## Pb2CaCl6 (space group I4/mmm)
LDA (VWN) results
computed smallest direct gap: 2.362 eV

## SnBrI (space group No. 156)
rev-vdW-DF2 results
volume: 37.2 Å³/atom

## ordered Na0.5Li0.5AgSe (space group No. 99)
GW (G0W0 from PBE) results
computed smallest direct gap: 0.676 eV

## TaZr3Si2Ge2 (space group No. 6)
LAK results
volume: 18.0 Å³/atom

## Mg2Sn3S4Se (space group No. 44)
PBEsol results
formation energy: -0.79 eV/atom

## CuFeZr2O6 (space group R3)
LDA+U results
magnetic moment: 0.50 μB/atom

## NaCl-type tin monoselenide
r2SCAN results
bulk modulus: 54 GPa
measured: SnSe (Pnma): bulk modulus 31 GPa (isothermal)

## AuAg2Cd (space group No. 225)
MACE-MPA-0 (machine-learned potential) results
volume: 18.7 Å³/atom

## InSe, sheet
PBE results
electron affinity: 4.50 eV

## W2GeSi3 (space group C2/m), +0.5% uniaxial strain along [100]
PBE results
density of states within about 0.4 eV of the Fermi level: 0.160 states/eV per atom

## TiSi2O6 (space group No. 5), -0.8% biaxial strain in the (001) plane
rigid-ion Morse (force field) results
volume: 14.1 Å³/atom

## K2NaGaAs2 (space group No. 72)
PBE results
lowest optical phonon at the zone centre (negative if imaginary): 69.48 cm⁻¹

## TiO2-II (space group Pbcn), -0.5% biaxial strain in the (001) plane
PBE results
computed smallest direct gap: 2.704 eV
measured: unstrained TiO2 (anatase, I41/amd): smallest direct gap 3.5 eV

## ordered Hg0.25Cd0.75S0.5Se0.5 (space group No. 156), +2% biaxial strain in the (0001) plane
SevenNet-l3i5+D3(BJ) (machine-learned potential) results
lowest optical phonon at the zone centre (negative if imaginary): 23.54 cm⁻¹

## L12 Ni3Fe (space group Pm-3m)
PBEsol results
elastic constant C12: 178.0 GPa
elastic constant C44: 145.4 GPa
largest spin moment on one atom: 2.828 μB
Poisson's ratio (Hill average): 0.293
longitudinal speed of sound in a polycrystal: 6.348 km/s
transverse speed of sound in a polycrystal: 3.434 km/s
measured: C12 153.8 GPa (rectangular parallelepiped resonance), C44 124 GPa (298 K), ordered moment 2.99 μB (Cu3Au type, for Fe, ordered state)

## YSc2In2N5 (space group No. 166)
PBEsol results
volume: 12.3 Å³/atom